Computed values

| formula | symmetry | system | lab value | theory | remark | mean atomic volume [Å³/atom] |
|---|---|---|---|---|---|---|
| Ti2Pd2GaSb | Pmn21, no. 31 | - | - | HSE06 hybrid DFT | - | 18.4 |
| IrSn2 | Fm-3m | -0.8% biaxial strain in the (001) plane | unstrained IrSn2 (Fm-3m): volume = 21.22 Å³/atom (diffraction) | BLYP | - | 23.6 |
| CaZrSi2O7 | C2 | - | volume = 12.38 Å³/atom (diffraction) | r2SCAN meta-GGA | - | 12.5 |
| ordered Ta0.5Nb0.5RuIr2 | Pmm2, no. 25 | - | - | DFT (PBEsol) | - | 14.5 |
| Pd4Ni | I4/mmm, no. 139 | - | - | DFT (PBEsol) | - | 13.8 |
| Pt6PbAl | P4/mmm | - | - | PET-OMat-S (machine-learned potential) | - | 16.4 |
| C6H6Br2As2O | P-1, no. 2 | - | - | rVV10 | - | 14.8 |
| TiNi2Al | Fm-3m, no. 225 | (001) in-plane biaxial strain of +0.8% | - | LAK | - | 13.0 |
| C8H6BrN | P-1, no. 2 | - | volume = 12.22 Å³/atom (296 K, diffraction) | rVV10 | - | 11.3 |
| Pb3Zn2S2Te3 | Imm2, no. 44 | - | - | DFT-LDA | - | 31.7 |
| Ca2Fe2Sn2C | C2/m, no. 12 | - | - | PET-OMat-S (machine-learned potential) | - | 19.9 |
| NaUN4 | R-3m, no. 166 | - | - | r2SCAN meta-GGA | - | 13.2 |
| ordered In0.75Ga0.25As0.5Sb0.5 | P3m1, no. 156 | - | - | r2SCAN meta-GGA | - | 30.4 |
| HP1-silicon disulfide | P21/c, no. 14 | -2.4% strain applied along the [001] axis | unstrained SiS2 (I-42d): volume = 21.34 Å³/atom (diffraction) | BEEF-vdW | - | 25.0 |
| Ta3Nb2Rh | P4/mmm | +0.75% biaxial strain in the (001) plane | - | DFT (PBEsol) | - | 17.0 |
| Sn2GePb | P-6m2, no. 187 | (10-10) in-plane biaxial strain of -1.6% | - | DFT (PBEsol) | - | 32.5 |
| Fe5Co4Pt | P4/mmm | +3.6% uniaxial strain along [001] | - | PET-OMat-S (machine-learned potential) | - | 12.1 |
| MnFeCoPt | I-4m2, no. 119 | - | - | TM | not the ground state | 11.9 |
| La6GaPb2 | Amm2, no. 38 | - | - | r2SCAN meta-GGA | - | 32.8 |
| ordered In0.5Ga0.5Sb0.5As0.5 | Cm, no. 8 | 0.5 GPa | - | DFT (PBEsol) | - | 28.2 |
| Sn3HfS3Se5 | P3m1, no. 156 | (0001) in-plane biaxial strain of +2% | - | r2SCAN+rVV10 | - | 25.5 |
| NbRh2 | P63/mmc, no. 194 | - | - | r2SCAN meta-GGA | - | 15.5 |
| Sr2LaNbO6 | C2/m | - | - | r2SCAN meta-GGA | - | 15.2 |
| Sr2FeNbO6 | C2/m | +1.2% uniaxial strain along [010] | - | r2SCAN+rVV10 | not the ground state | 12.5 |